Computed values

Task: estimate the r²SCAN result for LiRuAlSi [F-43m].
Answer: computed energy gap 0.00 eV

Task: estimate the r²SCAN result for Cu3Pt5P2 [I4/mmm].
Answer: computed energy gap 0.00 eV

Task: estimate the r²SCANh result for germanium (Ge).
Answer: computed energy gap 0.87 eV

Task: estimate the HSE06 result for NbBeLiO3 [P3m1].
Answer: computed energy gap 2.91 eV

Q: What does r²SCAN give for CaBe2N2 [I4/mcm]?
A: The computed energy gap is 1.74 eV.

Task: estimate the HSE06 result for Ni3O4 [Cmmm].
Answer: computed energy gap 2.36 eV

In experiments on Mg0.5Zn0.5O (alloy), the band gap is 4.5 eV (film).
Q: What does HSE06 give for ZnMgO2 [Fd-3m]?
A: The computed energy gap is 4.58 eV.

Q: What does HSE06 give for NpDy3O8 [I4/mmm] (remark: 4f levels left out)?
A: The computed energy gap is 2.12 eV.

In experiments on MnV2O6 (C2/m), the band gap is 1.31 eV (powder, diffuse reflectance).
Task: estimate the r²SCAN+U result for manganese metavanadate (MnV2O6) [C2/c].
Answer: computed energy gap 1.76 eV

Task: estimate the r²SCAN result for Zr4HfSc7Ca4AsS23 [P1].
Answer: computed energy gap 1.26 eV

Q: What does G0W0 with spin-orbit coupling give for IrSr3AsH5 [P-6]?
A: The computed energy gap is 2.09 eV.

Q: What does r²SCAN give for Re6Pb4O19 [I23]?
A: The computed energy gap is 0.00 eV.

Q: What does r²SCAN give for Ni5Ta3O12 [R-3]?
A: The computed energy gap is 0.00 eV.

Q: What does r²SCAN give for Pt15Ba4K4 [R3m]?
A: The computed energy gap is 0.00 eV.

Q: What does r²SCAN+rVV10 give for GeSbS3 [R-3]?
A: The computed energy gap is 1.37 eV.

Q: What does r²SCAN give for GaZrSc3Si2Te [Cmcm]?
A: The computed energy gap is 0.00 eV.

Task: estimate the r²SCAN result for BaB2C2 [P4/mbm].
Answer: computed energy gap 0.00 eV

Q: What does r²SCAN+rVV10 give for In2Pt2K [I4/mmm]?
A: The computed energy gap is 0.00 eV.

Task: estimate the HSE06 result for PaSmO4 [Fd-3m] (remark: 4f levels left out).
Answer: computed energy gap 4.48 eV

Q: What does HSE06 give for Ga3ScN4 [Pmn2_1]?
A: The computed energy gap is 3.78 eV.

Q: What does r²SCAN give for TaGeAs [C2/m]?
A: The computed energy gap is 0.00 eV.

Task: estimate the r²SCAN+rVV10 result for AuSrKTe [P4/mmm].
Answer: computed energy gap 2.01 eV

Task: estimate the HSE06 result for In5Cu3Sb2S6 [I-43m].
Answer: computed energy gap 0.97 eV

Q: What does HSE06 give for ZnLu2Se4 [P6_3mc]?
A: The computed energy gap is 1.74 eV.

Task: estimate the HSE06 result for CsSe3S3 [P-1].
Answer: computed energy gap 1.69 eV

Q: What does HSE06 give for SnPbTe2 [P4/mmm] (remark: without spin-orbit coupling)?
A: The computed energy gap is 0.28 eV.

Measurements on Si (cubic, Fd-3m) find a band gap of 1.12 eV (298 K).
Q: What does HSE06 give for type-II clathrate Si [Fd-3m]?
A: The computed energy gap is 1.98 eV.

Q: What does HSE06+D3 give for WPO5F [P21/c]?
A: The computed energy gap is 4.01 eV.

Q: What does HSE06 give for TaAsO4 [I-4]?
A: The computed energy gap is 4.88 eV.

Task: estimate the HSE06 result for Lu3BiS6 [C2/m].
Answer: computed energy gap 2.54 eV

Task: estimate the r²SCAN result for KHgF3 [Pnma].
Answer: computed energy gap 1.59 eV

Task: estimate the r²SCAN result for Zr2O9As2 [Cmce].
Answer: computed energy gap 4.91 eV